DFT results

compound  symmetry  case  functional  result  experimental value
zinc telluride  R-3m  -  LDA  conduction-band effective mass 0.12 m0  ZnTe (F-43m): electron mass 0.13 m_e
In7AlSb8 (indium aluminum antimonide)  Amm2  uniaxially strained by -3% along [010], zero transverse strain  r2SCAN  strain energy Es 8.309 meV per atom; uniaxial stress (tension positive) -2.644 GPa  -
TlCdCrCl6 (thallium cadmium chromium chloride)  P312  -  PBEsol  largest atomic spin magnetic moment 2.815 μB; magnetocrystalline anisotropy energy (positive for an easy axis) -0.001 meV per atom; magnetocrystalline anisotropy energy density (positive for an easy axis) -0.005 MJ/m³; orbital magnetic moment μL of the most magnetic species -0.026 μB  -
gold(III) chloride  P21/c  shear strain of +1.5% between the [001] and [010] directions  M08-HX  calculated electronic band gap 4.99 eV  -
BNH5Br  Cmc21  -  rev-vdW-DF2  volume per atom 10.7 Å^3/atom  -
Sn2VS3Te3  P3m1  -  LDA  electronic density of states near the Fermi level (within about 0.2 eV) 0.609 states/eV per atom; spin polarization around the Fermi energy 45.11 %; largest atomic spin magnetic moment 1.313 μB  -
diniobium carbide  P-3m1  shear strain of +2.4% between the [1-100] and [11-20] directions  rev-vdW-DF2  electronic density of states near the Fermi level (within about 0.2 eV) 0.455 states/eV per atom; mean Fermi speed 2.934 10⁵ m/s; strain energy Es 3.323 meV per atom; tangential stress 3.180 GPa  -
CoNi4Al5 intermetallic  P3m1  under 8 GPa  LDA  electronic density of states near the Fermi level (within about 0.2 eV) 0.695 states/eV per atom; spin polarization around the Fermi energy -19.50 %; largest atomic spin magnetic moment 0.809 μB  -